TASK gives ZrBi2CaO6 [R3, rhombohedral] (under 6 GPa) a computed minimum direct energy gap of 4.516 eV.
DD-r²SCANH gives Sr2MgB2O6 [C2/m] a computed minimum direct energy gap of 8.465 eV. Experimentally, it has an optical gap of 7.21 eV (single crystal, UV cut-off edge in transmission).
ωB97X predicts that Ga2AlPAs2 [P3m1] (at 2 GPa) has a computed minimum direct energy gap of 6.590 eV.
HSE06 gives Ga2Te5 [I4/m] a computed minimum direct energy gap of 1.698 eV. Experimentally, Ga2Te5 (I4/m) has a smallest direct gap of 1.36 eV (film, optical absorption corrected for scattering).
N12-SX predicts that Al2In2PAs3 [Cm, monoclinic] has a computed minimum direct energy gap of 1.636 eV.
DD-RSH-CAM predicts that WMoSe4 [R3m] has a computed minimum direct energy gap of 1.676 eV. As measured, WMoSe4 (alloy, P63/mmc) has a smallest direct gap of 1.6 eV (80 K, reflectance).
HISS predicts that orthorhombic MgSiN2 [Pna21] (+0.75% biaxial strain in the (100) plane) has a computed minimum direct energy gap of 6.836 eV. Measurements on MgSiN2 (Pna21) find a smallest direct gap of 6.35 eV (film, optical transmittance).
HSE03 gives AgAuBr2Cl2 [P-1] (-4.5% biaxial strain in the (001) plane) a computed minimum direct energy gap of 1.149 eV.
r²SCAN0 gives ZnMg5O6 [P4/mmm, tetragonal] (under 4.5 GPa) a computed minimum direct energy gap of 7.024 eV.
HSE06 gives CuYSe2 [P2/m, monoclinic] a computed minimum direct energy gap of 2.008 eV.
r2SCAN gives ZnCd2MgO4 [Amm2, orthorhombic] a computed minimum direct energy gap of 0.846 eV.
WC gives Mg2SnZnO4 [Pmm2] a computed minimum direct energy gap of 1.618 eV.
GAM gives strontium carbonate [R3m, rhombohedral] a computed minimum direct energy gap of 4.551 eV.
HISS predicts that Ga2CuAsS2 [I-4m2, tetragonal] (+2% axial strain in the [100] direction) has a computed minimum direct energy gap of 1.567 eV, an E(ε) − E(0) of 3.043 meV atom⁻¹ and a uniaxial stress (+ tensile, − compressive) of 2.425 GPa.
N12-SX predicts that MgScRbBr6 [P312, trigonal] has a computed minimum direct energy gap of 4.711 eV.
MS0 predicts that caesium selenide [Fm-3m, cubic] has a computed minimum direct energy gap of 2.820 eV.
HSE06 gives AlSiCN [P3m1, trigonal] (biaxial ε_∥ = -2.4%, (0001) plane) a computed minimum direct energy gap of 5.556 eV.
PBE0 gives ordered GaP0.6As0.4 [I-4m2, tetragonal] a computed minimum direct energy gap of 2.686 eV. Experiment gives GaP0.6As0.4 (alloy, F-43m) a smallest direct gap of 2.16 eV (polycrystal, 1e+17 carriers per cm³, 300 K, electroreflectance).
PBEsol+D3 predicts that Zn2MgSSe2 [I-4m2, tetragonal] (biaxial ε_∥ = +1%, (100) plane) has a computed minimum direct energy gap of 1.653 eV.
vdW-DF2 predicts that helium [Pm-3n, cubic] has a computed minimum direct energy gap of 18.18 eV.
HSE06 predicts that SrTa2O6 [C2/m] (+3.6% shear strain between [100] and [010]) has a computed minimum direct energy gap of 5.809 eV, an E(ε) − E(0) of 2.927 meV atom⁻¹ and a shear stress τ of 1.769 GPa. As measured, unstrained SrTa2O6 (orthorhombic, Pnma) has a band gap of 4.4 eV.
HSE06 predicts that chalcopyrite zinc tin nitride has a computed minimum direct energy gap of 1.180 eV.
HSE06 predicts that SbTlF6 [R-3, rhombohedral] has a computed minimum direct energy gap of 6.165 eV, a hole effective mass (harmonic mean over directions) of 1.960 mₑ, a G_H of 2.98 GPa, a Hill Young's modulus E_H of 7.23 GPa, an elastic stiffness constant C11 of 8.09 GPa and an elastic stiffness constant C12 of 0.19 GPa.
LDA (VWN) predicts that CaF2 [Fm-3m] (+2.25% shear strain between [001] and [110]) has a computed minimum direct energy gap of 7.238 eV. Experimentally, unstrained CaF2 (Fm-3m) has a smallest direct gap of 12.1 eV (far-UV reflectance).